We ran r2SCAN on Al2NAs [Pmn21] and found that its lattice parameter a is 3.481 Å, its lattice parameter b is 6.331 Å, its lattice parameter c is 5.606 Å, its theoretical density is 3.841 g cm⁻³, its average nearest-neighbor distance ⟨d_NN⟩ is 2.038 Å and its mean bond length at the As site for 4-fold coordination is 2.384 Å.

When a substitutional Tl impurity at the Hg site (TlHg) in Cs2K2HgSb2 [R-3m] (1 in 4) is calculated with r2SCAN, the lattice parameter a is 6.193 Å, the lattice parameter c is 32.14 Å, the average bond length at the dopant site (2 nearest neighbors) is 2.712 Å and the ΔV_atom/V_atom is 0.666 %.

When a substitutional Zn impurity at the Al site (ZnAl) in WFe4Al [F-43m] (1 in 4) is calculated with r2SCAN, the lattice parameter a is 6.710 Å, the average bond length at the dopant site (16 nearest neighbors) is 2.808 Å and the ΔV_atom/V_atom is -0.229 %.

When a substitutional Cl impurity at the O site (ClO) in SrHOBr [P63mc] (1 in 8) is calculated with r2SCAN, the lattice parameter a is 4.256 Å, the lattice parameter c is 10.62 Å, the ⟨d_NN⟩ at the dopant site is 2.656 Å and the ΔV_atom/V_atom is 3.305 %.

When BaPd5Ga2 [Immm] is calculated with r2SCAN, the lattice parameter a is 4.036 Å, the lattice parameter b is 7.119 Å, the lattice parameter c is 10.32 Å, the theoretical density is 9.060 g cm⁻³, the average nearest-neighbor distance ⟨d_NN⟩ is 2.571 Å and the shortest interatomic contact is 2.412 Å.

When a (10-11) film of Fe3Ga2 (about 8 Å thick) is calculated with PBEsol, the lattice parameter a is 4.941 Å, the lattice parameter b is 12.61 Å, the average nearest-neighbor distance ⟨d_NN⟩ is 2.393 Å and the distance between the outermost atomic planes is 7.359 Å.

We ran r2SCAN on Ag2CO3 [P-6] and found that its lattice parameter a is 9.119 Å and its lattice parameter c is 3.233 Å.

We ran HSE06 on a substitutional Al impurity at the Mn site (AlMn) (9-fold site) in Ca2Mn2O2SSe [P1] (1 in 8) and found that its lattice parameter a is 5.868 Å, its lattice parameter b is 7.055 Å, its lattice parameter c is 7.620 Å, its average bond length at the dopant site (2 nearest neighbors) is 1.768 Å and its ΔV_atom/V_atom is -0.710 %.

When a substitutional Cd impurity at the Ga site (CdGa) in Zr5Co2Ga [I4/mcm] (1 in 4) is calculated with r2SCAN, the lattice parameter a is 7.209 Å, the lattice parameter c is 11.70 Å, the average bond length at the dopant site (10 nearest neighbors) is 3.045 Å and the ΔV_atom/V_atom is 1.115 %.

We ran PBEsol on a substitutional W impurity at the Hf site (WHf) (site 1 of 2) in CaHf4S8 [R-3m] (1 in 8) and found that its lattice parameter a is 7.045 Å, its lattice parameter c is 19.73 Å, its average bond length at the dopant site (6 nearest neighbors) is 2.457 Å and its ΔV_atom/V_atom is -2.458 %.

When Pd5ZnSe [P4/mmm] is calculated with r2SCAN, the lattice parameter a is 3.956 Å and the lattice parameter c is 6.995 Å. In the lab, it shows a = 3.936, c = 6.913 Å (single crystal, 100 K, single-crystal synchrotron X-ray diffraction).

When RhPt5In2 [Pbam] is calculated with r2SCAN, the lattice parameter a is 5.670 Å, the lattice parameter b is 11.35 Å and the lattice parameter c is 3.977 Å.

We ran PBEsol on Sc substituting for La in BaLaAlS4 [P21/m] (1 in 4) and found that its lattice parameter a is 6.537 Å, its lattice parameter b is 6.585 Å, its lattice parameter c is 8.394 Å, its average bond length at the dopant site (6 nearest neighbors) is 2.667 Å and its ΔV_atom/V_atom is -1.536 %.

We ran r2SCAN on Hf3Pt [Pm-3n] and found that its lattice parameter a is 5.369 Å, its theoretical density is 15.67 g cm⁻³, its average nearest-neighbor distance ⟨d_NN⟩ is 2.764 Å and its mean bond length at the Pt site for 12-fold coordination is 3.002 Å.

We ran PBEsol on a substitutional Mn impurity at the Mg site (MnMg) in MgLa5Sc2 [I4mm] (1 in 4) and found that its lattice parameter a is 6.947 Å, its lattice parameter c is 9.823 Å, its average bond length at the dopant site (12 nearest neighbors) is 3.379 Å and its ΔV_atom/V_atom is -1.178 %.

We ran r2SCAN on MgAu14Cu [P4/mmm] and found that its lattice parameter a is 5.755 Å and its lattice parameter c is 8.274 Å.